| formula | space group | system | functional | remark | result | experiment |
|---|---|---|---|---|---|---|
| germanium(001) surface | - | 4.3 Å film with H-terminated surfaces | PBEsol | doubtful: it includes the strain energy of another functional's geometry | surface formation energy with respect to the bulk and H<sub>2</sub> molecules 0.352 J/m2 | - |
| RbNaH2O2 | Pm | neutral H vacancy (site 2 of 2), 48-atom cell, from the pure elements | r2SCAN | doubtful: it includes the strain energy of another functional's geometry | formation enthalpy 2.66 eV | - |
| TiWGe2Si2 | F222 | (110) surface, 6.2 Å film | LDA | doubtful: it includes the strain energy of another functional's geometry | surface energy per unit area 2.29 J/m2 | - |
| Ru2GaP | P21 | - | PBEsol | - | cell volume per atom 13.5 Å³ per atom | - |
| molybdenum dioxydibromide | - | chlorine substitutional on oxygen (site 2 of 2) in a sheet, x_Cl = 12.5% | HSEsol | - | valence band maximum below the vacuum level 6.78 eV | - |
| YGaIn<sub>4</sub>N<sub>6</sub> | P-3m1, no. 164 | - | PET-OMAD-S+D3(BJ) (machine-learned potential) | - | C44 91.83 GPa; maximum phonon frequency at Γ (simulation cell) 599.2 1/cm; ν<sub>VRH</sub> 0.293; longitudinal wave speed c<sub>L</sub> in a polycrystal 6.087 km/s; polycrystalline shear wave velocity 3.292 km/s; θ<sub>D</sub>^el 476.8 K | - |
| PdPb<sub>2</sub> | I4/mcm, no. 140 | - | LDA | - | cell volume per atom 22.6 Å³ per atom | volume = 22.95 Å³/atom (diffraction) |
| ordered Cd<sub>0.5</sub>Zn<sub>0.5</sub>S(11-20) surface | R3m, no. 160 | 7.9 Å thick film | PBEsol | - | surface energy per unit area 0.40 J/m2 | - |
| 1T-hafnium(IV) sulfide | P-3m1, no. 164 | at a (0001) biaxial strain of +3% | PBE+D3(BJ) | - | a 3.706 Å; cell length c 5.729 Å | unstrained HfS2 (1T layered, P-3m1): a = 3.63, c = 5.86 Å |
| hcp cobalt metal(0001) surface | P6<sub>3</sub>/mmc, no. 194 | 10.1 Å thick film | LDA (VWN) | - | electronic density of states near the Fermi level (within about 0.2 eV) 1.021 states/eV per atom; spin polarization near the Fermi level -68.05 %; largest on-site spin moment 1.750 μ_B | - |
| FePtNi | P3m1, no. 156 | - | PBEsol | - | a 2.641 Å; cell length c 6.249 Å; ρ<sub>calc</sub> 13.62 g/cm3; average distance from each atom to its closest neighbor 2.511 Å; shortest nearest-neighbor distance 2.447 Å | - |
| BiI3-type iron trichloride | - | isolated sheet, 2 ML | optB88-vdW | not the ground state | valence band maximum below the vacuum level 7.34 eV | - |
| B<sub>2</sub>NP | P3m1, no. 156 | neutral phosphorus-on-boron antisite defect (4-fold site), supercell size: 36 atoms, reference: pure elements | PBE+D2 | doubtful: it includes the strain energy of another functional's geometry | formation enthalpy 5.18 eV | - |
| GaAlNAs | P3m1 | (11-20) surface, 9.0 Å film | PBE | - | valence band maximum below the vacuum level 4.77 eV | - |
| scheelite-type PbWO4 | I41/a | - | PBEsol | - | low-frequency dielectric constant 21.9 | static permittivity = 21.4 (ceramic, microwave frequency) |
| Ti4CN3 | P4/mmm | (110) surface, 4.3 Å film | LDA | - | electronic density of states near the Fermi level (within about 0.2 eV) 0.467 states/eV per atom | - |
| CaMg2Sb2 | - | (0001) film, about 8 Å thick | r2SCAN | - | computed band gap E<sub>g</sub> 1.85 eV | - |
| ordered Zr<sub>0.5</sub>Ti<sub>0.5</sub>O<sub>2</sub>(110) surface | C2/m, no. 12 | 3.6 Å thick film | PBEsol | - | valence band maximum below the vacuum level 7.60 eV | - |
| InAl<sub>6</sub>P<sub>5</sub>As<sub>2</sub> | Imm2, no. 44 | neutral phosphorus-on-arsenic antisite defect (next to 2 Al and 2 In), 28-atom simulation cell | PBEsol | - | computed largest energy gap near the Fermi level 1.220 eV; computed energy gap between occupied and unoccupied states 1.220 eV | - |
| In | Im-3m | (111) surface, 9.9 Å film | PBE+D3(BJ) | doubtful: it includes the strain energy of another functional's geometry | surface energy per unit area 0.52 J/m2 | In (I4/mmm): mean surface energy = 0.63 J/m² (generally measured just below the melting point) |
| LiAg<sub>3</sub> | Pm-3m, no. 221 | - | PBEsol | - | Drude plasma energy ħω_p averaged over directions 7.852 eV; orientationally averaged ρλ figure of merit 9.480 10⁻¹⁶ Ω m² | - |
| NbCo<sub>2</sub> | Fd-3m, no. 227 | neutral missing niobium atom, supercell of 24 atoms, under cobalt-rich conditions | PBEsol | - | formation enthalpy 1.90 eV | - |
| wurtzite lithium bromide(10-10) surface | P6<sub>3</sub>mc, no. 186 | 10.7 Å thick film | PBEsol | - | surface energy per unit area 0.19 J/m2 | - |
| Cd<sub>2</sub>Hg<sub>2</sub>SeTe<sub>3</sub> | R3m, no. 160 | - | r2SCAN | - | a 4.581 Å; cell length c 44.70 Å | - |
| In2PBr | Pmn21 | sheet, 2 layers | LDA | doubtful: the k-points may have missed a band edge, or a crossing of bands | computed minimum direct band gap 1.136 eV | - |
| InGaAlP<sub>3</sub> | P3m1, no. 156 | - | MACE-MPA-0 (machine-learned potential) | - | C44 32.21 GPa | - |
| KRbCu<sub>2</sub>Cl<sub>3</sub>Br<sub>3</sub> | Cm, no. 8 | - | PBEsol | - | mean interatomic distance between rubidium and its 11 nearest neighbouring atoms 3.547 Å; mean interatomic distance between potassium and its 11 nearest neighbouring atoms 3.530 Å | - |
| CoFe(001) surface | Imma, no. 74 | 15.9 Å thick film | PBEsol | - | surface energy per unit area 2.62 J/m2 | - |
| chalcopyrite zinc germanium diarsenide | - | - | LDA | doubtful: the k-points may have missed a band edge, or a crossing of bands | computed energy gap between occupied and unoccupied states 0.027 eV | - |
| zinc-blende copper monochloride | - | - | HSEsol | doubtful: the cells may differ in a second way, such as a distortion that only some of them made, so their differences needn't come from the stated change | computed band gap E<sub>g</sub> 2.22 eV | band gap = 3.3 eV (approximate) |
| ZrTa<sub>2</sub>C<sub>3</sub> | P2<sub>1</sub>/m, no. 11 | - | PBEsol | - | shortest nearest-neighbor distance 2.218 Å | - |
| CoTe2 | Pnnm | neutral C interstitial, 24-atom cell | RPBE | - | electronic density of states near the Fermi level (within about 0.4 eV) 0.695 states/eV per atom | - |